Computed values

Q: What does r2SCAN+rVV10 give for BrCl3 [C2/m, monoclinic]?
A: The formation energy per atom is -0.07 eV per atom.

Q: What does r2SCAN+rVV10 give for NbI2Cl [C2/m, monoclinic]?
A: The ρ is 5.12 g/cm^3, the E_hull (compound itself excluded from the hull) is 52 meV/atom and the cohesive energy is 3.67 eV per atom.

Task: estimate the r2SCAN result for Ca3Be3AsP3 [P6_3mc, hexagonal].
Answer: incompressibility 68 GPa

Q: What does HSE06 give for BaCO3 [P4bm, tetragonal]?
A: The net magnetization is 0.00 Bohr magnetons per atom.

Q: What does r2SCAN+rVV10 give for RbAgO [I4/mmm, tetragonal]?
A: The net magnetization is 0.00 Bohr magnetons per atom.

Task: estimate the r2SCAN result for MgTaNb [P4/nmm, tetragonal].
Answer: formation energy per atom 0.19 eV per atom

Q: What does HSE06 give for LiGaS2 [Pmc2_1, orthorhombic]?
A: The calculated E_gap is 3.40 eV.
When LiGaS2 (orthorhombic Pna21) is measured, the band gap is 4.15 eV (single crystal, optical absorption).

Q: What does r2SCAN+rVV10 give for alpha-SnS [Pnma]?
A: The valence-band-edge weight projected onto tin s orbitals is 40 %.

Task: estimate the r2SCAN result for ordered Cs0.75Rb0.25NiO2 [Cm, monoclinic].
Answer: net magnetization 0.00 Bohr magnetons per atom

Task: estimate the r2SCAN result for V3AsTe3 [P63/m].
Answer: formation energy per atom -0.56 eV per atom

Q: What does r2SCAN give for LaCo2Al3 [Cmcm, orthorhombic]?
A: The formation energy per atom is -0.46 eV per atom.

Q: What does r2SCAN give for LiYCoGa5 [P4/nmm, tetragonal]?
A: The volume is 16.0 Å³/atom.

Task: estimate the r2SCAN result for AlCrVS4 [Pmc2_1, orthorhombic].
Answer: net magnetization 0.00 Bohr magnetons per atom

Q: What does r2SCAN+U give for Rb4Ti3F13 [I-4, tetragonal]?
A: The volume is 17.1 Å³/atom.

Task: estimate the r2SCAN result for Sc2OsIr [Fm-3m, cubic].
Answer: net magnetization 0.00 Bohr magnetons per atom

Q: What does r2SCAN give for Rb2FeVO5 [P2_12_12_1, orthorhombic]?
A: The volume is 19.1 Å³/atom.